[GW (G0W0 from r2SCAN)] SiC (P63/mmc, #194): computed bandgap energy = 1.76 eV [lab value: SiC (4H, P63mc): band gap 3.26 eV (300 K)]
[r2SCAN+D3(BJ)] C4H4TlI3N2 (P-1, #2), 4 GPa: computed bandgap energy = 1.69 eV
[PBEsol+SOC] ordered CoNiGe0.5Si0.5 (P4mm, #99): computed bandgap energy = 0.00 eV
[hybrid DFT (HSE06)] Li7Nb12N24 (P-1, #2): computed bandgap energy = 0.00 eV
[GW (G0W0 from HSE06)] Li2SrSnSe4 (I-42m, #121): computed bandgap energy = 3.37 eV
[hybrid DFT (HSE06)] In7Te10 (R32, #155), 3 GPa: computed bandgap energy = 1.65 eV
[vdW-DF2] TaIr2Co (Amm2, #38): computed bandgap energy = 0.00 eV
[HSEsol] In2Ni3As (R-3m, #166): computed bandgap energy = 0.00 eV
[B1WC] BaMgYTaO6 (F-43m): computed bandgap energy = 4.43 eV
[LDA (VWN)] CaTaNO2 (P4/mmm, #123): computed bandgap energy = 0.31 eV [lab value: CaTaNO2 (perovskite, Pnma): optical gap 2.4 eV (powder, from absorption onset wavelength, diffuse reflectance)]
[hybrid DFT (HSE06)] ordered Cd0.25Hg0.5Zn0.25Te (I-4, #82): computed bandgap energy = 0.81 eV
[DFT (LDA)] ordered TiMnNiGa0.5Al0.5 (P-4m2, #115): computed bandgap energy = 0.00 eV
[SCAN+rVV10] Nb2MoRu (P4/mmm, #123), cell parameters taken from Nb2MoCo: computed bandgap energy = 0.00 eV
[hybrid DFT (HSE06)] chalcopyrite ZnSnSb2, (110)-plane biaxial strain: -1%: computed bandgap energy = 0.51 eV [lab value: unstrained ZnSnSb2 (chalcopyrite, I-42d): band gap 0.4 eV (298 K)]
[GLLB-SC] monoclinic Ba2BiTaO6, -1.5% uniaxial deformation along [010]: computed bandgap energy = 4.20 eV [lab value: Ba2BiTaO6 (R-3): band gap 3.2 eV (film, 40 nm, optical absorption)]
[hybrid DFT (HSE06)] Pb5S2I6 (C2/m, #12): computed bandgap energy = 2.46 eV [lab value: optical gap 2.0 eV (single crystal, 298 K, approximate value, reflectance)]
[DFT (LDA)] Sc4N2Te3 (Pnma): computed bandgap energy = 0.88 eV
[AK13] CoCl3 (R-3, #148): computed bandgap energy = 1.70 eV
[r2SCANh] Pb4Sn2SeTe5 (P3m1): computed bandgap energy = 0.86 eV
[DFT (PBEsol)] V8CrW3 (C2/m, #12): computed bandgap energy = 0.00 eV
[GW (G0W0 from HSE06)] Mg3SnSi2O8 (C2/m, #12), (100)-plane biaxial strain: +2%: computed bandgap energy = 4.36 eV
[MS0] Pb3SSe2 (C2/m, #12), chemically ordered, C2/m: computed bandgap energy = 0.56 eV
[DFT (r2SCAN)] ScAg5 (C2/m), +2% biaxial strain in the (010) plane: computed bandgap energy = 0.00 eV
[PBEsol+D3(BJ)] rock-salt NaF (Fm-3m), -0.8% biaxial strain in the (001) plane: computed bandgap energy = 6.49 eV [lab value: unstrained NaF (Fm-3m): band gap 11.5 eV]
[DFT (PBEsol)] Pt2AgAuGa4 (Pm, #6), (010)-plane biaxial strain: +1%: computed bandgap energy = 0.00 eV
[HSE06@PBE] defect chalcopyrite CdAl2Se4 (I-4, #82), (001)-plane biaxial strain: +1.6%: computed bandgap energy = 2.85 eV [lab value: unstrained CdAl2Se4 (I-4): band gap 3.08 eV (13 K, optical energy gap)]
[HSE06+SOC] CaLaPTe (R3m, #160): computed bandgap energy = 1.09 eV
[OFR2] Na2InScSe4 (I-4): computed bandgap energy = 2.32 eV
[r2SCANh] C14H8Hg2I4S6 (P-1, #2), (001)-plane biaxial strain: +0.75%: computed bandgap energy = 2.67 eV
[hybrid DFT (HSE06)] ε-Ti2N, (100)-plane biaxial strain: -2.4%: computed bandgap energy = 0.00 eV
[hybrid DFT (HSE06)] Ta2Nb3Pd (Cmmm): computed bandgap energy = 0.00 eV
[hybrid DFT (HSE06)] ordered ZnS0.75Te0.25 (Pm, #6): computed bandgap energy = 1.91 eV